{"compound": "Sc2TeS2", "space_group": "P-3m1", "method": "HSE06+D3", "ΔHf [eV/atom]": -1.87}
{"compound": "GeSiTe3", "space_group": "P21/c", "system": "temperature: 300", "method": "Boltzmann equation in r2SCAN+D4", "average κL at 300 K (BTE, r2SCAN) [W m⁻¹ K⁻¹]": 0.61, "lattice thermal conductivity along the least conductive direction at 300 K (dispersion-corrected r2SCAN) [W m⁻¹ K⁻¹]": 0.379, "κL,max/κL,min at 300 K (r2SCAN, BTE)": 2.72, "r2SCAN+vdW average phonon linewidth-to-frequency ratio at 300 K [%]": 2.6, "proportion of κL due to wave-like phonon tunnelling at 300 K (Boltzmann equation, r2SCAN) [%]": 14.34}
{"compound": "Ca4Bi3", "space_group": "I-43d", "method": "r2SCAN+rVV10", "magnetic moment per atom [μ_B/atom]": 0.00}
{"compound": "Zn2GeTe4", "space_group": "I-42m", "method": "r2SCAN+rVV10", "modulus of rigidity [GPa]": 20, "Young's modulus (Y) [GPa]": 50}
{"compound": "Y4BTe3", "space_group": "Cmmm", "method": "r2SCAN meta-GGA", "bulk modulus [GPa]": 66}
{"compound": "chalcopyrite zinc silicon phosphide", "lab value": "formation enthalpy -123.9 kJ/mol", "method": "r2SCAN meta-GGA", "ΔHf [eV/atom]": -0.40}
{"compound": "α-Ta5Si3", "space_group": "I4/mcm", "system": "(101) surface", "method": "r2SCAN meta-GGA", "surface energy σ [J m-2]": 2.34}
{"compound": "(10-12)-oriented LaMg2Bi2 surface", "space_group": "P-3m1", "method": "DFT (PBEsol)", "surface energy σ [J m-2]": 0.48}
{"compound": "(131)-oriented Sc4TeS2 surface", "space_group": "Cmcm", "method": "r2SCAN+rVV10", "surface energy σ [J m-2]": 1.02}
{"compound": "Zr2PtAl3", "space_group": "P63/mmc", "method": "r2SCAN meta-GGA", "ΔHf [eV/atom]": -0.90}
{"compound": "TiNb3N4", "space_group": "Pm-3m", "method": "r2SCAN meta-GGA", "modulus of rigidity [GPa]": 155, "Young's modulus (Y) [GPa]": 400}
{"compound": "Hf2Mn3Si", "space_group": "P63/mmc", "method": "r2SCAN meta-GGA", "remark": "the magnetic order is undecided", "magnetic moment per atom [μ_B/atom]": 0.24}
{"compound": "potassium hexafluoroosmate(V)", "space_group": "R-3", "method": "HSE06 hybrid DFT", "calculated Eg^dir [eV]": 3.81}
{"compound": "Ca5NbN5", "space_group": "Pbcm", "method": "HSE06, with r2SCAN's spin-orbit correction", "calculated photodiode band gap [eV]": 2.52}
{"compound": "SrMo2O4(AsO4)2", "space_group": "P21/c", "system": "(102) surface", "method": "r2SCAN meta-GGA", "surface energy σ [J m-2]": 0.51}
{"compound": "MgNi4O8", "space_group": "R-3m", "method": "r2SCAN+U", "Λ50 (r2SCAN+U phonon BTE, 300 K) [nm]": 76.6, "Γ_4ph/Γ_total of heat-carrying phonons at 300 K (r2SCAN+U, BTE) [%]": 3.0}
{"compound": "YNiB4", "space_group": "I4/mmm", "method": "r2SCAN meta-GGA", "V/N [Å³ per atom]": 10.0}
{"compound": "indium tellurate", "space_group": "P321", "method": "HSE06 hybrid DFT", "ΔHf [eV/atom]": -1.40}
{"compound": "β-ThNi2P2", "method": "r2SCAN+rVV10", "V/N [Å³ per atom]": 15.0}
{"compound": "Co20Al3B6", "space_group": "Fm-3m", "method": "r2SCAN meta-GGA", "density ρ [g/cm3]": 7.83, "decomposition energy ΔEd (compound minus competing phases) [meV/atom]": 34, "cohesive energy [eV/atom]": 5.11, "total DOS at the Fermi energy [per eV per atom]": 0.86}
{"compound": "CsDyBeTe3", "space_group": "Cmcm", "method": "HSE06 hybrid DFT", "remark": "4f levels left out", "calculated band gap [eV]": 1.94}
{"compound": "Zn5Se4S", "space_group": "R3m", "lab value": "ZnS0.2Se0.8 (P63mc): band gap 2.84 eV (nanostructure, UV-vis absorption edge)", "method": "HSE06 hybrid DFT", "calculated Eg^dir [eV]": 2.37, "density ρ [g/cm3]": 4.97, "decomposition energy ΔEd (compound minus competing phases) [meV/atom]": 8}
{"compound": "TiSnO4", "space_group": "P-421m", "method": "r2SCAN+U", "modulus of rigidity [GPa]": 108, "Young's modulus (Y) [GPa]": 277}
{"compound": "MgBe2Te3", "space_group": "Imm2", "method": "r2SCAN+rVV10", "bulk modulus [GPa]": 52}